DFT results

- Cd₄Mg₃Se₉Zn₂ in Cm, #8: DFT-PBEsol volume 26.1 Å³ per atom
- Co₅NiRu in R3m, #160: DFT (r2SCAN) volume 11.4 Å³ per atom
- rock-salt scandium monophosphide: DFT (r2SCAN) volume 18.9 Å³ per atom; vs experiment: volume 18.74 Å³/atom (diffraction)
- Au₂SbTe in R-3m, #166: MACE-MPA-0 (machine-learned potential) volume 24.3 Å³ per atom
- AsCa₄P₃Pd₄ in Fmm2, #42: PET-OMat-S (machine-learned potential) volume 20.8 Å³ per atom
- Bi₂HfMgPt₂ in I-42d, #122: PET-OMat-S (machine-learned potential) volume 23.4 Å³ per atom
- Au₂In₃PtY₃ in P-62m, #189: DFT-PBEsol volume 21.8 Å³ per atom
- zinc fluorotitanate in R-3, #148: DFT (r2SCAN) volume 12.9 Å³ per atom